1. WCu [P4/mmm], -2% isotropic strain within the (001) plane: DFT (PBE) volume 13.8 Å³ per atom
2. ScBi2FeO6 [R3], +2% isotropic strain within the (0001) plane: DFT (PBE) (remark: doubtful) mean electron mass 3.67 electron masses
3. HfZrW4 [F-43m], +1.5% biaxial strain in the (001) plane: MACE-MPA-0 (machine-learned potential) volume 18.9 Å³ per atom
4. SiSn [Pmma], under biaxial strain of -3.6% in the (100) plane, other dimensions fixed: PET-MAD-S 1.6 (machine-learned potential) (remark: without LO-TO splitting) top optical phonon 462 cm⁻¹
5. In2SbAs [P-4m2]: PET-MAD-S 1.6 (machine-learned potential) elastic constant C44 31.28 GPa, Poisson's ratio (Hill average) 0.295, Vickers hardness (empirical estimate) 3.529 GPa, longitudinal speed of sound in a polycrystal 3.787 km/s, transverse speed of sound in a polycrystal 2.041 km/s, elastic Debye temperature 214.7 K
6. Rb2Sn2H5Br [P4/mmm], at a pressure of 1 GPa: r2SCAN+rVV10 (remark: doubtful) density of states within about 0.2 eV of the Fermi level 0.063 states/eV per atom
7. 1T-TaS2: PBE+D3(BJ) volume 18.5 Å³ per atom [experiment: TaS2 (Fmm2): volume = 35.06 Å³/atom (diffraction)]
8. ZnCdGa4O8 [F-43m]: HSE06@PBE theoretical smallest direct gap 3.598 eV
9. InS, freestanding sheet, in the InSe lattice: LAK ionization potential 6.37 eV
10. InGaAl2N4 [P3m1]: DFT (PBEsol) mean electron mass 0.22 electron masses
11. V6CN5 [P2/m], +1% isotropic strain within the (001) plane: DFT (r2SCAN) lattice constant a 5.087 Å, lattice constant b 2.932 Å, lattice constant c 7.092 Å, density 6.087 g/cm³, mean distance to the nearest neighbour 2.041 Å, shortest distance from N to its first shell of neighbours 2.053 Å
12. Pb2HfTiO6 [P4/mmm]: TPSS theoretical band gap 1.72 eV
13. Cs2Pb2Cl3Br3 [P-4m2], under biaxial strain of +3% in the (001) plane, other dimensions fixed: hybrid DFT (HSE06) theoretical band gap 2.86 eV [experiment: unstrained CsPbBr1.5Cl1.5 (alloy, Pnma): band gap = 2.72 eV]
14. KNiTiF7 [Cmcm]: PBE+U net moment 0.20 μB per atom
15. Al4As3Sb [R3m], at a pressure of 2 GPa: DFT (r2SCAN) theoretical smallest direct gap 1.308 eV
16. AgTlS [Pnma]: DFT (r2SCAN) hole mass (harmonic mean over directions) 0.762 m_e, shear modulus (Hill average) 10.82 GPa, Young's modulus (Hill average) 29.33 GPa, Poisson's ratio (Hill average) 0.355, longitudinal speed of sound in a polycrystal 2.480 km/s
17. B1 InSb: DFT (LDA) bulk modulus 60 GPa [experiment: InSb (zincblende, F-43m): bulk modulus = 47 GPa]
18. TiNbSi4 [Amm2]: PBEsol+SOC density of states within about 0.2 eV of the Fermi level 0.441 states/eV per atom
19. BaCaCu2Se4 [P4/mmm]: MACE-MPA-0 (machine-learned potential) energy of formation -0.97 eV per atom
20. GeSi3 [P3m1], +2% biaxial strain in the (10-10) plane: GFN1-xTB (tight binding) volume 23.2 Å³ per atom
21. Fe3Co4Ni2Si3 [P-3m1], -2% biaxial strain in the (0001) plane: DFT (PBE) lattice constant a 3.894 Å, lattice constant c 9.979 Å, density 7.667 g/cm³, mean distance to the nearest neighbour 2.374 Å, shortest distance from Si to its first shell of neighbours 2.358 Å, longest distance from Si to its first shell of neighbours 2.820 Å
22. InBP2 [P-3m1], in the ScBP2 lattice: DFT (r2SCAN) density of states within about 0.2 eV of the Fermi level 0.332 states/eV per atom
23. CsCl-type VMn: WC mean Fermi velocity 4.999 10⁵ m/s
24. SnBiSbS4 [R3m]: rev-vdW-DF2 theoretical band gap 0.00 eV